Computed values

Within SCAN, tetragonal Cu1 In1 Ni2 (No. 123) is found to have a volume of 12.7 Å³/atom. Within PBEsol, tetragonal Cu5 Ni1 Pt2 (No. 139) is found to have a volume of 12.2 Å³/atom. When Pd2Si (P-62m) is measured, the volume is 13.94 Å³/atom (diffraction). tetragonal Pd2Si (palladium silicide) (No. 129) was studied in PET-OMat-S (machine-learned potential), where its volume equals 14.9 Å³/atom. Pb2HfTiO6 (R3) was studied in MACE-MPA-0 (machine-learned potential) (remark: doubtful: it relaxed to a cell whose proportions differ from the given one's by over 8%), where its volume equals 18.4 Å³/atom. rhombohedral Br6 K2 P1 Tl1 (No. 148) was studied in AM05, where its volume equals 36.2 Å³/atom. BaGe2O5 (P-1) was studied in r2SCAN, where its volume equals 12.4 Å³/atom. KRb2Cu3AsP (R3m) was studied in PET-MAD-S 1.6 (machine-learned potential), where its volume equals 26.2 Å³/atom. monoclinic Al1 Rb1 S2 (No. 15) was studied in PET-MAD-S 1.6 (machine-learned potential), where its volume equals 28.6 Å³/atom. Within rev-vdW-DF2, orthorhombic Br4 In3 K1 (No. 65) is found to have a volume of 36.3 Å³/atom. Within PBEsol, tetragonal ordered Cd0.5Zn0.5Se (No. 115) (-1% equibiaxial strain in (001)) is found to have a volume of 24.9 Å³/atom. monoclinic Be2 Se3 Te1 Zn2 (No. 6) was studied in HSE06, where its volume equals 21.3 Å³/atom. Experimentally, Zr2Ni (I4/mcm) has a volume of 18.32 Å³/atom (diffraction). Within HISS+SOC, CuAl2-type Zr2Ni is found to have a volume of 18.4 Å³/atom. monoclinic As2 In6 P3 Sb1 (No. 8) was studied in GFN1-xTB (tight binding), where its volume equals 28.0 Å³/atom. Within r2SCAN+SOC, rhombohedral Al1 Au2 Sr1 (No. 166) is found to have a volume of 23.6 Å³/atom. hexagonal C1 In1 Ta1 Ti1 (No. 187) was studied in PET-OMAD-S (machine-learned potential), where its volume equals 14.9 Å³/atom. orthorhombic ZnSnO3 (zinc metastannate) (No. 38) was studied in PBEsol, where its volume equals 16.6 Å³/atom.